First-principles data

compound  symmetry  case  theory  remark  result  experimental value
IrLiNiZr  #216  -  BLYP+SOC  -  electronic density of states near the Fermi level (within about 0.2 eV) 0.305 states/eV per atom  -
BaLaHf2O5  P4/mmm  -  DFT-HSE06  doubtful: it includes the strain energy of another functional's geometry  heat of formation -3.11 eV/atom  -
Cs2KMoBrF5  I4mm  +1.5% biaxial strain in the (001) plane  DFT (LDA)  -  magnetization M 0.30 μB per atom  -
C15b Ni₅Zr  -  -  DFT-PBEsol  -  heat of formation -0.34 eV/atom  formation enthalpy = -210 kJ/mol
BS  #164  -  PET-MAD-S 1.6+D3(BJ) (machine-learned potential)  -  atomic volume 13.5 Å³/atom  -
ordered SiS₀.₅Se₁.₅  #8  -  evGW0@r2SCAN  -  calculated band gap 3.82 eV  -
ordered Mg₀.₂₅Hg₀.₇₅S₀.₂₅Te₀.₇₅  #38  -  DFT-PBEsol  -  wavenumber of the lowest-lying optical phonon at the Brillouin zone centre (negative if imaginary) 19.11 cm⁻¹  -
Al₅Ru₃  #10  -  DFT-HSE06  -  calculated band gap 0.00 eV  -
AlCGaO  #25  -  DFT-PBEsol  -  atomic volume 11.6 Å³/atom  -
B₄CoNi₅Sc₂  #65  -  MACE-MPA-0 (machine-learned potential)  -  atomic volume 10.4 Å³/atom  -
GeNi₂Zn₂  #164  -  PET-OMat-S (machine-learned potential)  -  wavenumber of the lowest-lying optical phonon at the Brillouin zone centre (negative if imaginary) 105.4 cm⁻¹  -
N₅Nb₄  #87  +0.75% axial strain in the [100] direction  MACE-MPA-0 (machine-learned potential)  -  atomic volume 11.5 Å³/atom  unstrained N5Nb4 (I4/m): volume = 11.28 Å³/atom (diffraction)
ordered In₀.₇₅Ga₀.₂₅As₀.₂₅Sb₀.₇₅  #160  -  DFT-r2SCAN  -  wavenumber of the lowest-lying optical phonon at the Brillouin zone centre (negative if imaginary) 30.72 cm⁻¹  -
HfZrS4  P-3m1  +0.75% biaxial strain in the (0001) plane  HSE06+D3(BJ)  -  calculated lowest direct band-gap energy E_dir 2.356 eV  -
TiTa2W  P4/mmm  -  RPA@r2SCAN  -  heat of formation 0.04 eV/atom  -
Ag₃Ti  #194  -  DFT-PBEsol  -  ν (Hill average) 0.361; speed of sound (longitudinal, polycrystalline) 4.294 km/s; transverse elastic wave velocity in the polycrystal 2.001 km/s; ΘD (elastic) 262.6 K  -
MgHg3Se2Te2  Cmm2  -  mBJ  -  orientationally averaged effective hole mass (harmonic average) 0.226 m0  -
Fe2CoNiPd4P4  I-42m  -  DFT-r2SCAN  without LO-TO splitting  highest Γ-point phonon frequency 456 cm⁻¹  -
Hf₂S₄Se₂Sn  #8  -  SevenNet-0+D3(BJ) (machine-learned potential)  without LO-TO splitting  highest Γ-point phonon frequency 306 cm⁻¹  -
ordered Cd₀.₅Zn₀.₅S₀.₅Se₀.₅  #186  -  DFT-PBEsol  -  atomic volume 23.5 Å³/atom  -
Pt₂Sc₃  #164  -  MS-B86bl  -  heat of formation -1.08 eV/atom  -
Cd₂O₃Sr  #164  -  DFT-r2SCAN  -  lattice parameter along the a axis 3.473 Å; c lattice constant 8.242 Å; D_calc 6.952 g/cm³; average nearest-neighbor distance ⟨dNN⟩ 2.414 Å  -
Mg₂Si₂Y  #123  (001) plane strained biaxially by -1.6%  DFT-PBEsol  -  atomic volume 19.3 Å³/atom  -
CdF₄In₂  #139  (001) plane strained biaxially by +2.4%  r2SCAN+rVV10  -  calculated lowest direct band-gap energy E_dir 1.328 eV  -
AsBiCd₂Sb₂Sn₂  #5  same cell size and shape as Zn₂Sn₂AsBiSb₂  PET-MAD-S 1.6 (machine-learned potential)  -  wavenumber of the lowest-lying optical phonon at the Brillouin zone centre (negative if imaginary) 10.30 cm⁻¹  -
AgBiW2O8  P-1  -  DFT-PBEsol  -  D_calc 8.319 g/cm³; average nearest-neighbor distance ⟨dNN⟩ 1.902 Å; lattice parameter along the a axis 5.103 Å; cell parameter along the b axis 5.934 Å; c lattice constant 6.303 Å; avg. NN distance at the Ag site (2 neighbors) 2.076 Å  -
Mo₉NbW₂  #71  -  r2SCAN+SOC  -  atomic volume 15.9 Å³/atom  -
hcp Ru  P63/mmc  -  DFT-r2SCAN  -  lattice parameter along the a axis 2.706 Å; c lattice constant 4.271 Å; D_calc 12.39 g/cm³; average nearest-neighbor distance ⟨dNN⟩ 2.646 Å; shortest Ru nearest-neighbor distance 2.646 Å  a = 2.704, c = 4.281 Å (293 K), density = 12.41 g/cm³ (hcp, 298 K, uncertain)
Ag₂CdI₄  #111  -  optB88-vdW  -  wavenumber of the lowest-lying optical phonon at the Brillouin zone centre (negative if imaginary) 10.10 cm⁻¹  -
AgCu₂Ru₃  #156  same cell size and shape as Ru₃Ir₂Ag  r2SCAN+rVV10  -  electronic density of states near the Fermi level (within about 0.2 eV) 0.866 states/eV per atom; near-EF spin polarization -7.26 %; largest local magnetic moment (spin contribution) 1.150 μ_B  -
AuPdRhZr  #47  +1.6% [010] uniaxial strain, lateral dimensions fixed  DFT (LDA)  -  electronic density of states near the Fermi level (within about 0.2 eV) 0.224 states/eV per atom; mean Fermi velocity ⟨vF⟩ 3.354 10⁵ m/s  -
ClFI₂O₄Tl₄  #42  -  r2SCAN+D3(BJ)  -  atomic volume 22.7 Å³/atom  -